Within SevenNet-l3i5 (machine-learned potential), MnP-type NiSi (Pnma) (+1% uniaxial strain along [100]) (remark: without LO-TO splitting) is found to have a highest Γ-point phonon frequency of 357 cm^-1. Experimentally, NiSi (Pnma) has a highest zone-centre phonon of 398 cm⁻¹ (film, Raman scattering at room temperature).
Within DFT-r2SCAN, TiNbRu3Ga (Amm2) (-1.5% uniaxial strain along [001]) (remark: without LO-TO splitting) is found to have a highest Γ-point phonon frequency of 289 cm^-1.